Formula & Symmetry & Case & Method & Result & measured \\
\hline
Al$_2$NP & Pmc2$_1$ & -1% isotropic strain within the (010) plane & r2SCAN & lattice parameter a 3.432 angstrom; cell length b 6.085 angstrom; length of lattice vector c 5.561 angstrom; mass per unit volume 2.829 g/cm^3; avg. NN distance r$_{NN}$ 2.016 angstrom; minimum distance from Al to its nearest neighbors 1.904 angstrom & - \\
NbLuSe$_4$ & P2/c & - & PET-MAD-S 1.6 (machine-learned potential) & volume per atom 24.4 Å³/atom & - \\
ZnBaBO$_3$F & P-6 & - & r2SCAN & lattice parameter a 5.062 angstrom; length of lattice vector c 4.294 angstrom; mass per unit volume 4.890 g/cm^3; avg. NN distance r$_{NN}$ 1.770 angstrom; minimum distance from B to its nearest neighbors 1.377 angstrom; longest B–X distance (X = first-shell neighbor) 1.377 angstrom & a = 5.066, c = 4.28 Å (diffraction) \\
YBaF$_5$ & P4/mmm & -0.75% isotropic strain within the (001) plane & r²SCAN+D3(BJ) & ε$_s$ 11.0 & - \\
BiBaSe$_3$ & C2/m & - & PBEsol & volume per atom 33.0 Å³/atom & BiBaSe3 (P212121): volume 30.14 Å³/atom (diffraction) \\
Al2TeSe & C2 & - & SevenNet-l3i5 (machine-learned potential) & formation energy per atom -0.27 eV atom⁻¹ & - \\
VK$_3$O$_4$ & I-42m & - & r2SCAN & ε$_s$ 5.9 & - \\
SnGe & P-6m2 & uniaxial strain ε = -0.75% along [0001] & PBEsol & theoretical energy gap 0.00 eV & - \\